Cs2CdGe3S8 in P212121
functional: RPBE
remark: it relaxed far from the starting structure
lattice constant a: 7.743 Å
lattice constant b: 14.628 Å
lattice constant c: 17.741 Å
expt.: a = 7.419, b = 12.51, c = 17.084 Å (293 K, diffraction, on the paper's own axes)

SrHfO₃ (strontium hafnate) in Pnma, orthorhombic
functional: AM05
lattice constant a: 5.789 Å
lattice constant b: 8.142 Å
lattice constant c: 5.748 Å
expt.: a = 5.765, b = 8.134, c = 5.752 Å (powder, neutron diffraction, on the paper's own axes)

Ag8SiS6 in Pna21
functional: MS2
remark: it relaxed far from the starting structure
lattice constant a: 14.923 Å
lattice constant b: 7.451 Å
lattice constant c: 10.459 Å
expt.: a = 15.024, b = 7.428, c = 10.533 Å (diffraction, on the paper's own axes)

SrGeO3 in Pm-3m
functional: DFT (LDA)
lattice constant a: 3.763 Å

CeVO4 in I41/amd
functional: rVV10
lattice constant a: 7.382 Å
lattice constant c: 6.527 Å
expt.: a = 7.402, c = 6.498 Å (zircon, 300 K, neutron powder diffraction)

NaCl-type tin(II) telluride
functional: rev-vdW-DF2
lattice constant a: 6.375 Å
expt.: a = 6.305 Å (powder XRD)

rhombohedral sulphur
functional: r²SCANh
lattice constant a: 10.941 Å
lattice constant c: 4.453 Å
expt.: a = 10.818, c = 4.28 Å

C14 Mn₂Ta
functional: rVV10
lattice constant a: 4.831 Å
lattice constant c: 7.959 Å
expt.: a = 4.86, c = 7.94 Å (MgZn2 type (C14))

CoB (cobalt monoboride) in Pnma, orthorhombic
functional: DFT-r2SCAN
lattice constant a: 5.114 Å
lattice constant b: 3.044 Å
lattice constant c: 3.881 Å
expt.: a = 5.25, b = 3.042, c = 3.956 Å (powder X-ray diffraction, on the paper's own axes)

filled skutterudite Fe₄PrP₁₂
functional: vdW-DF3-opt2
lattice constant a: 7.800 Å
expt.: a = 7.815 Å (filled skutterudite)

calcite-type ferric borate in R3̄c, rhombohedral
functional: vdW-DF2
lattice constant a: 4.723 Å
lattice constant c: 14.872 Å
expt.: a = 4.628, c = 14.488 Å (calcite type, 298 K, X-ray powder diffraction)

α-quartz-type GaAsO4 in P3121
functional: SCAN
lattice constant a: 4.974 Å
lattice constant c: 11.429 Å
expt.: a = 4.997, c = 11.386 Å (experimental value quoted from Cambon et al.)

VCu₂RbS₄ in Ama2, orthorhombic
functional: AM05
lattice constant a: 7.417 Å
lattice constant b: 18.523 Å
lattice constant c: 5.355 Å
expt.: a = 7.382, b = 18.187, c = 5.413 Å (293 K, diffraction, on the paper's own axes)

SbAs (antimony arsenide) in R3m, rhombohedral
functional: DFT-PBE
lattice constant a: 4.109 Å
lattice constant c: 10.972 Å
expt.: a = 4.066, c = 10.889 Å (single crystal, 295 K, single-crystal X-ray diffraction)

In₃Pd₂ in P3̄m1, trigonal
functional: DFT-r2SCAN
lattice constant a: 4.555 Å
lattice constant c: 5.581 Å
expt.: a = 4.537, c = 5.508 Å

Ni₂B (dinickel boride) in I4/mcm, tetragonal
functional: optB86b-vdW
lattice constant a: 4.951 Å
lattice constant c: 4.249 Å
expt.: a = 4.99, c = 4.244 Å (CuAl2 type)